Calculated properties

compound	system	method	average volume per atom [Å3/atom]	experiment
CdI2-type tin diselenide	+0.75% biaxial strain in the (10-10) plane	r2SCAN+rVV10	26.7	unstrained SnSe2 (P-3m1): volume 25.73 Å³/atom (diffraction)